compound	symmetry	system	functional	result	expt.
Gd2Au2GaBi	P-6m2	-	PET-OMat-S (machine-learned potential)	volume per atom 24.3 Å³/atom	-
tetragonal Ca2CuO2Cl2 (calcium copper oxychloride)	I4/mmm, No. 139	-	PBEsol	volume per atom 15.6 Å³/atom	volume 15.99 Å³/atom (diffraction)
cubic Li2CdGe	Fm-3m, No. 225	-	PBEsol	mass per unit volume 5.179 g/cm3; average nearest-neighbour interatomic distance 2.746 Å; a-axis lattice constant 6.342 Å; avg. NN distance at the Ge site (8 neighbors) 2.746 Å	-
3C-silicon carbide	-	-	PBEsol+D3(BJ)	volume per atom 10.2 Å³/atom	volume 10.35 Å³/atom (diffraction)
cubic Mg2PtPd	Fm-3m, No. 225	+1% strain applied along the [111] axis	r2SCAN	volume per atom 15.6 Å³/atom	-
InN	F-43m	-	MACE-MPA-0 (machine-learned potential)	bulk modulus B 112 GPa	InN (wurtzite, P63mc): bulk modulus 126 GPa
orthorhombic Fe2PtCo	Pmmm, No. 47	at the lattice parameters of Fe2PtPd	r2SCAN	calculated band gap Eg 0.00 eV	-
Li2SrGa2	I4/mmm	+3% biaxial strain in the (001) plane	PBEsol	a-axis lattice constant 4.939 Å; lattice constant c 9.133 Å; mass per unit volume 3.592 g/cm3; average nearest-neighbour interatomic distance 2.715 Å; d_max from Ga to its first coordination shell 2.694 Å; strain perpendicular to the (001) plane -1.655 %	-